Relaxed structures from a DFT study of interstitial Cu in SnO2 (P42/mnm)

They can include metastable forms, forms that only their symmetry keeps from distorting, and reference structures, such as a clean host or a free molecule. Many lattices were held, and may come from another functional.

A supercell with the defect (1 Cu, 48 O and 24 Sn atoms, charge +2, net moment 1 μB), relaxed in r2SCAN:
73
Lattice="9.5296 0 0 0 9.5296 0 0 0 9.6208" pbc="T T T"
Cu 2.382 0 0.001
Sn 9.272 0.036 0.001
O 1.363 1.547 0
O 6.306 1.48 0.001
O 3.317 3.311 0
O 8.101 3.29 0
Sn 4.776 4.77 0
Sn 9.518 4.76 0
O 1.448 6.219 0
O 6.193 6.24 0
O 3.402 7.983 0
O 7.988 8.05 0
Sn 5.023 9.494 0
O 3.774 0.856 1.496
O 0.989 8.672 1.498
O 8.564 0.932 1.649
Sn 7.151 2.437 1.63
Sn 2.405 2.483 1.638
O 0.937 3.881 1.614
O 5.696 3.859 1.602
O 3.828 5.649 1.614
O 8.598 5.671 1.601
Sn 2.359 7.047 1.638
Sn 7.143 7.093 1.63
O 5.731 8.599 1.649
Sn 0.029 0.003 3.209
O 1.472 1.47 3.178
O 6.166 1.477 3.185
O 3.352 3.293 3.232
O 8.074 3.294 3.231
Sn 4.789 4.769 3.226
Sn 9.505 4.761 3.226
O 1.413 6.237 3.232
O 6.22 6.236 3.231
O 3.292 8.059 3.178
O 8.128 8.053 3.185
Sn 4.735 9.526 3.209
O 3.798 0.894 4.81
O 8.602 0.907 4.811
Sn 7.123 2.344 4.811
Sn 2.371 2.376 4.811
O 0.933 3.84 4.811
O 5.709 3.84 4.811
O 3.831 5.69 4.811
O 8.585 5.689 4.811
Sn 2.393 7.153 4.811
Sn 7.172 7.186 4.811
O 0.967 8.635 4.811
O 5.692 8.623 4.811
Sn 0.029 0.004 6.413
O 1.472 1.47 6.444
O 6.166 1.477 6.437
O 3.352 3.293 6.389
O 8.074 3.293 6.391
Sn 4.789 4.769 6.395
Sn 9.505 4.76 6.395
O 1.413 6.237 6.389
O 6.22 6.236 6.391
O 3.292 8.06 6.444
O 8.129 8.053 6.437
Sn 4.735 9.526 6.413
O 8.564 0.931 7.973
Sn 7.151 2.436 7.992
Sn 2.406 2.483 7.983
O 0.937 3.881 8.008
O 5.696 3.859 8.02
O 3.828 5.649 8.007
O 8.598 5.671 8.02
Sn 2.359 7.046 7.983
Sn 7.143 7.093 7.992
O 5.731 8.598 7.972
O 3.776 0.857 8.124
O 0.991 8.674 8.125

A supercell with the defect (1 Cu, 128 O and 64 Sn atoms, charge +2, net moment 1 μB), relaxed in r2SCAN:
193
Lattice="-9.5296 -9.5296 0 9.5296 -9.5296 0 0 -9.5296 12.8278" pbc="T T T"
O 1.36 -17.517 0
O -1.436 -15.776 0
Sn -0.002 -14.289 0
Sn 4.77 -14.283 0
O -3.33 -12.812 0
O 1.456 -12.842 0
O -6.126 -11.071 0
O -1.498 -10.961 0
O 3.316 -10.999 0
Sn -4.504 -9.562 0
Cu -7.148 -9.529 0
Sn -0.004 -9.522 0
Sn 4.768 -9.537 0
Sn 9.267 -9.497 0
O 1.448 -8.06 0
O 6.262 -8.097 0
O -3.263 -8.023 0
O -6.221 -6.221 0
O -1.452 -6.214 0
O 3.308 -6.217 0
Sn -0.006 -4.776 0
Sn 4.766 -4.769 0
O -3.314 -3.316 0
O 1.456 -3.308 0
O -1.503 -1.506 0
O -8.535 -10.386 1.498
O -5.76 -8.673 1.498
O -0.955 -18.129 1.649
Sn -2.406 -16.651 1.615
Sn 2.401 -16.577 1.644
O -3.837 -15.204 1.599
O 0.923 -15.198 1.611
O -5.689 -13.39 1.611
O -0.928 -13.384 1.599
O 3.829 -13.388 1.609
Sn -7.166 -12.011 1.644
Sn -2.36 -11.937 1.615
Sn 2.38 -11.911 1.602
Sn 7.121 -11.941 1.622
O -3.811 -10.459 1.649
O 0.916 -10.458 1.596
O 5.699 -10.457 1.607
O -0.935 -8.602 1.607
O 3.848 -8.601 1.596
Sn -2.357 -7.118 1.622
Sn 2.384 -7.148 1.603
O -3.841 -5.688 1.604
O 0.935 -5.671 1.609
O -0.925 -3.842 1.603
Sn 0.03 -19.06 3.216
O -3.318 -17.587 3.209
O 1.483 -17.598 3.186
O 3.343 -15.763 3.234
O -1.456 -15.747 3.207
Sn -4.755 -14.307 3.222
Sn -0.011 -14.281 3.223
Sn 4.778 -14.284 3.218
O -8.109 -12.825 3.234
O -3.31 -12.841 3.207
O 1.45 -12.835 3.203
O 6.228 -12.835 3.225
O -6.249 -10.99 3.186
O -1.447 -11.001 3.209
O 3.31 -10.99 3.201
O 8.117 -11.002 3.184
Sn -4.796 -9.529 3.216
Sn 0.002 -9.532 3.205
Sn 4.762 -9.527 3.205
O -3.353 -8.058 3.184
O 1.454 -8.069 3.201
O -1.464 -6.224 3.225
O 3.314 -6.224 3.203
Sn -0.014 -4.775 3.218
O 0.944 -19.973 4.813
O -0.913 -18.134 4.802
O 3.82 -18.145 4.813
Sn -2.378 -16.68 4.813
Sn 2.377 -16.678 4.833
O -3.832 -15.218 4.82
O 0.926 -15.222 4.806
O 5.693 -15.218 4.815
O -5.692 -13.366 4.806
O -0.934 -13.371 4.82
O 3.834 -13.371 4.809
O 8.6 -13.371 4.815
Sn -7.143 -11.911 4.833
Sn -2.388 -11.908 4.813
Sn 2.379 -11.911 4.803
Sn 7.164 -11.898 4.816
O -3.853 -10.454 4.802
O 0.928 -10.448 4.81
O 5.706 -10.448 4.799
O -0.942 -8.611 4.799
O 3.836 -8.611 4.81
Sn -2.401 -7.161 4.816
Sn 2.385 -7.148 4.803
O 0.93 -5.688 4.809
O 1.453 -22.366 6.421
O -1.454 -20.507 6.418
Sn -0.004 -19.051 6.423
O -3.311 -17.611 6.41
O 1.45 -17.597 6.424
O -6.218 -15.752 6.407
O -1.453 -15.765 6.418
O 3.311 -15.752 6.421
Sn -4.764 -14.287 6.416
Sn -0.002 -14.301 6.416
Sn 4.766 -14.288 6.412
O -3.313 -12.823 6.418
O 1.453 -12.836 6.407
O 6.217 -12.823 6.411
O -6.215 -10.991 6.424
O -1.454 -10.978 6.41
O 3.314 -10.991 6.405
Sn -4.762 -9.537 6.423
Sn -0.003 -9.522 6.405
Sn 4.768 -9.537 6.405
O -3.312 -8.081 6.418
O 1.45 -8.068 6.405
O -1.453 -6.236 6.411
Sn -0.002 -4.772 6.412
O -0.933 -22.9 8.008
Sn -2.388 -21.438 8.015
Sn 2.379 -21.44 8.025
O -3.853 -19.984 8.026
O 0.928 -19.977 8.019
O -5.709 -18.145 8.016
O -0.942 -18.141 8.029
O 3.835 -18.141 8.019
Sn -7.152 -16.677 7.995
Sn -2.4 -16.69 8.012
Sn 2.385 -16.678 8.025
Sn 7.152 -16.68 8.015
O -8.603 -15.222 8.022
O -3.836 -15.218 8.014
O 0.929 -15.217 8.019
O 5.697 -15.218 8.008
O -5.695 -13.371 8.02
O -0.929 -13.37 8.014
O 3.837 -13.366 8.022
Sn -2.365 -11.898 8.012
Sn 2.387 -11.911 7.995
O -3.824 -10.448 8.029
O 0.944 -10.443 8.016
O -0.913 -8.605 8.026
Sn -0.011 -23.811 9.606
O -3.31 -22.371 9.621
O 1.449 -22.364 9.625
O -1.447 -20.531 9.619
O 3.309 -20.519 9.627
Sn -4.795 -19.058 9.612
Sn 0.002 -19.062 9.623
Sn 4.762 -19.056 9.623
O -8.047 -17.598 9.642
O -3.353 -17.587 9.644
O 1.454 -17.599 9.628
O 6.211 -17.587 9.619
O -6.186 -15.763 9.594
O -1.464 -15.753 9.603
O 3.314 -15.754 9.625
O 8.073 -15.747 9.621
Sn -4.752 -14.283 9.61
Sn -0.014 -14.305 9.61
Sn 4.774 -14.307 9.606
O -3.302 -12.835 9.603
O 1.421 -12.825 9.594
O -1.413 -11.001 9.644
O 3.281 -10.99 9.642
Sn 0.03 -9.53 9.612
O 0.923 -24.728 11.218
O -0.928 -22.914 11.229
O 3.829 -22.917 11.219
Sn -2.36 -21.466 11.213
Sn 2.38 -21.44 11.226
O -3.81 -19.989 11.179
O 0.916 -19.987 11.232
O 5.699 -19.986 11.222
O -0.935 -18.132 11.222
O 3.848 -18.131 11.233
O 8.574 -18.129 11.179
Sn 2.384 -16.678 11.226
Sn 7.124 -16.651 11.213
Sn -7.129 -16.577 11.185
Sn -2.357 -16.647 11.207
O -3.841 -15.217 11.225
O 0.935 -15.201 11.219
O 5.692 -15.204 11.229
O -0.925 -13.371 11.225
O 3.841 -13.39 11.217
Sn 2.363 -12.011 11.185
Sn -2.408 -11.941 11.207
O -5.761 -18.203 11.33
O 0.995 -10.386 11.33

A supercell with the defect (1 Cu, 48 O and 24 Sn atoms, charge +2, net moment 1 μB), relaxed in HSE06:
73
Lattice="9.5124 0 0 0 9.5124 0 0 0 9.5805" pbc="T T T"
Cu 2.377 0 0.001
Sn 9.248 0.035 0.001
O 1.363 1.544 0.001
O 6.297 1.477 0.001
O 3.307 3.306 0.001
O 8.081 3.287 0.001
Sn 4.767 4.762 0.001
Sn 9.499 4.751 0.001
O 1.447 6.207 0.001
O 6.185 6.226 0.001
O 3.39 7.97 0.001
O 7.97 8.037 0.001
Sn 5.018 9.478 0
O 3.766 0.851 1.486
O 0.985 8.66 1.488
O 8.548 0.93 1.642
Sn 7.137 2.434 1.624
Sn 2.397 2.481 1.631
O 0.931 3.875 1.608
O 5.682 3.852 1.595
O 3.822 5.638 1.608
O 8.584 5.662 1.595
Sn 2.356 7.033 1.631
Sn 7.13 7.079 1.624
O 5.718 8.584 1.641
Sn 0.028 0.004 3.195
O 1.47 1.468 3.165
O 6.155 1.473 3.172
O 3.341 3.287 3.217
O 8.056 3.289 3.217
Sn 4.779 4.76 3.213
Sn 9.487 4.753 3.214
O 1.413 6.226 3.217
O 6.21 6.224 3.217
O 3.284 8.045 3.165
O 8.11 8.04 3.172
Sn 4.725 9.509 3.195
O 3.793 0.893 4.791
O 8.588 0.906 4.791
Sn 7.109 2.339 4.791
Sn 2.366 2.372 4.791
O 0.928 3.833 4.791
O 5.694 3.832 4.791
O 3.826 5.68 4.791
O 8.572 5.681 4.791
Sn 2.388 7.141 4.791
Sn 7.157 7.174 4.791
O 0.961 8.62 4.791
O 5.678 8.607 4.791
Sn 0.029 0.004 6.387
O 1.47 1.468 6.417
O 6.156 1.473 6.41
O 3.341 3.287 6.364
O 8.056 3.289 6.365
Sn 4.779 4.76 6.368
Sn 9.487 4.753 6.368
O 1.413 6.226 6.365
O 6.21 6.224 6.365
O 3.284 8.045 6.417
O 8.111 8.04 6.41
Sn 4.725 9.509 6.387
O 8.548 0.93 7.941
O 5.718 8.583 7.94
Sn 7.137 2.434 7.958
Sn 2.398 2.481 7.951
O 0.931 3.875 7.974
O 5.682 3.852 7.987
O 3.823 5.638 7.974
O 8.584 5.661 7.986
Sn 2.357 7.032 7.951
Sn 7.13 7.079 7.958
O 3.768 0.853 8.094
O 0.988 8.662 8.096

A supercell with the defect (1 Cu, 48 O and 24 Sn atoms, charge +2, net moment 1 μB), relaxed in PBEsol:
73
Lattice="9.5435 0 0 0 9.5435 0 0 0 9.6478" pbc="T T T"
Cu 2.385 0 0.001
Sn 9.286 0.033 0.002
O 6.317 1.486 0.001
O 1.367 1.551 0.001
O 3.322 3.313 0.001
O 8.112 3.292 0.001
Sn 4.783 4.778 0.001
Sn 9.53 4.766 0.001
O 1.447 6.231 0
O 6.201 6.253 0.001
O 3.403 7.993 0.001
O 7.996 8.059 0
Sn 5.027 9.511 0
O 3.777 0.855 1.503
O 0.986 8.686 1.506
Sn 7.161 2.441 1.635
Sn 2.409 2.487 1.643
O 0.936 3.889 1.618
O 5.703 3.869 1.607
O 3.832 5.656 1.618
O 8.61 5.676 1.607
Sn 2.358 7.057 1.643
Sn 7.152 7.104 1.635
O 8.578 0.932 1.654
O 5.735 8.613 1.652
Sn 0.029 0.004 3.219
O 1.476 1.475 3.187
O 6.173 1.482 3.193
O 3.357 3.295 3.242
O 8.085 3.294 3.241
Sn 4.795 4.778 3.236
Sn 9.517 4.767 3.236
O 1.412 6.249 3.243
O 6.228 6.251 3.241
O 3.293 8.069 3.187
O 8.138 8.062 3.193
Sn 4.739 9.539 3.218
O 3.802 0.893 4.824
O 8.615 0.905 4.825
Sn 7.13 2.345 4.825
Sn 2.373 2.38 4.824
O 0.933 3.849 4.825
O 5.716 3.85 4.824
O 3.836 5.695 4.825
O 8.597 5.694 4.825
Sn 2.396 7.164 4.825
Sn 7.183 7.199 4.825
O 5.698 8.639 4.824
O 0.967 8.651 4.825
Sn 0.03 0.005 6.431
O 3.357 3.295 6.406
O 8.085 3.293 6.408
Sn 4.795 4.777 6.413
Sn 9.518 4.766 6.413
O 1.413 6.249 6.407
O 6.228 6.25 6.408
Sn 4.74 9.54 6.43
O 1.476 1.475 6.462
O 6.175 1.482 6.456
O 3.294 8.069 6.462
O 8.139 8.062 6.456
O 8.578 0.931 7.997
Sn 7.161 2.441 8.014
Sn 2.411 2.487 8.006
O 0.937 3.888 8.031
O 5.702 3.869 8.042
O 3.833 5.656 8.031
O 8.61 5.675 8.042
Sn 2.36 7.057 8.006
Sn 7.152 7.103 8.014
O 5.734 8.612 7.995
O 3.783 0.859 8.143
O 0.992 8.69 8.147
